{"compound": "ZrHfSi2O8", "space_group": "I-4m2", "system": "+3% isotropic strain within the (001) plane", "method": "DFT-LDA", "remark": "without LO-TO splitting", "top optical phonon [cm⁻¹]": 990, "lab value": "unstrained ZrHfSi2O8 (alloy, I41/amd): highest zone-centre phonon 1014 cm⁻¹ (Raman spectroscopy)"}
{"compound": "ordered Cd0.875Zn0.125Se", "space_group": "P3m1", "method": "PBE+D3(BJ)", "mean electron mass [electron masses]": 0.07}